DFT results

compound & symmetry & case & functional & remark & result & observed \\
\hline
Ti$_2$VC & P6$_3$/mmc & - & PBEsol & without LO-TO splitting & ω$_{max}$(Γ) 643 1/cm & - \\
TiAlNb$_2$C$_4$ & C2/m & (010) slab, 4.6 Å thin film & r²SCAN & - & work function 4.27 eV & - \\
SnO$_2$ & P-3m1 & sheet, 1L & r2SCAN+D3(BJ) & - & E$_{vac}$ − E$_{VBM}$ 8.74 eV & SnO2 (rutile, P42/mnm): ionisation energy 8.5 eV \\
TiMo$_2$Al$_8$ & Cm & neutral $\mathrm{Vac_{Al}}$ defect (site 3 of 8), 33-atom supercell, elemental reference states & r²SCAN & - & E$_{form}$ 1.93 eV & - \\
wurtzite MnTe & - & (11-20) slab, 4.4 Å thin film & r²SCAN & not the ground state; doubtful: it includes the strain energy of another functional's geometry & surface energy per unit area 0.33 J/m² & - \\
YCo$_2$Si$_2$ & I4/mmm & - & vdW-DF3-opt2 & - & D(E) averaged from about 0.4 eV below to about 0.4 eV above E$_F$ 0.611 states/eV per atom & - \\
Zr3TiMoC5 & Cm & - & TASK & - & D(E) averaged from about 0.4 eV below to about 0.4 eV above E$_F$ 0.200 states/eV per atom & - \\
thiogallate-type CdAl$_2$Se$_4$ & - & $\mathrm{Ga_{Al}}$ defect (site 1 of 2), 1 in every 10 substituted & PET-MAD-S 1.6+D3(BJ) (machine-learned potential) & - & substitution energy 0.78 eV & - \\
kesterite CZGeS & - & substitutional Si impurity at the Ge site (Si_Ge), sublattice concentration 1/4 & HSE06 & - & calculated largest energy gap near the Fermi level 2.118 eV; calculated occupied-unoccupied gap 2.118 eV & undoped Cu2ZnGeS4 (I-4): band gap 2.11 eV (10 K, optical transmission) \\
AgIn4 & I4/m & (110) surface, 14.6 Å film & mTASK & doubtful: the k-mesh, or the interpolation on it, may be too coarse & D(E) averaged from about 0.2 eV below to about 0.2 eV above E$_F$ 0.394 states/eV per atom & - \\
NbPt$_2$ & Immm & (110) slab, 6.8 Å thin film & r²SCAN & - & work function 4.73 eV & - \\
KHSe3 & P-1 & (100) surface, 12.6 Å film & LDA & - & calculated direct band gap 0.908 eV & - \\
Cs$_3$TaO$_4$ & I-42m & (100) slab, 15.3 Å thin film & r²SCAN & - & electron affinity (EA) 1.57 eV & - \\
CsGeBrI2 & P1 & neutral Cs vacancy, 30-atom cell, from the pure elements & MACE-MPA-0 (machine-learned potential) & - & E$_{form}$ 3.14 eV & - \\
HfCu$_4$Al & F-43m & - & LDA & - & D(E) averaged from about 0.4 eV below to about 0.4 eV above E$_F$ 0.456 states/eV per atom & - \\
Ti4MoRu3 & P4/mmm & neutral Ru-on-Ti antisite (next to 4 Mo and 4 Ru), 32-atom cell & HSE06 & - & D(E) averaged from about 0.4 eV below to about 0.4 eV above E$_F$ 0.355 states/eV per atom & - \\
HfPd$_9$Sn$_2$ & P4/mmm & $\mathrm{Al_{Sn}}$ defect, 1 in every 4 substituted & HSE06 & doubtful: it includes the strain energy of another functional's geometry & substitution energy -0.47 eV & - \\
KScSe2 & R3m & (11-20) surface, 9.8 Å film & r²SCAN & - & electron affinity (EA) 2.77 eV & - \\
Al$_6$As$_5$Sb & Pmm2 & neutral $\mathrm{Sb_{As}}$ defect (site 2 of 3), 72-atom host supercell & HSE06 & - & calculated largest energy gap near the Fermi level 1.503 eV; calculated occupied-unoccupied gap 1.503 eV & - \\
ZrIrPtZn & I-4m2 & (100) slab, 10.2 Å thin film & r²SCAN & - & D(E) averaged from about 0.2 eV below to about 0.2 eV above E$_F$ 0.567 states/eV per atom & - \\
half-Heusler ErPtSb & - & - & HSE06 & - & maximum spin magnetic moment on a single atom 2.984 μ_B & - \\
Sn$_2$Ge$_2$Si$_9$C & Cm & - & r²SCAN & - & bulk modulus K 85 GPa & - \\
merenskyite (PdTe$_2$) & - & $\mathrm{Ir_{Pd}}$ defect, doped with 11.1% iridium & r2SCAN+SOC & - & D(E) averaged from about 0.4 eV below to about 0.4 eV above E$_F$ 0.449 states/eV per atom & - \\
MgZn$_2$SSe$_2$ & Cm & - & r²SCAN & - & bulk modulus K 63 GPa & - \\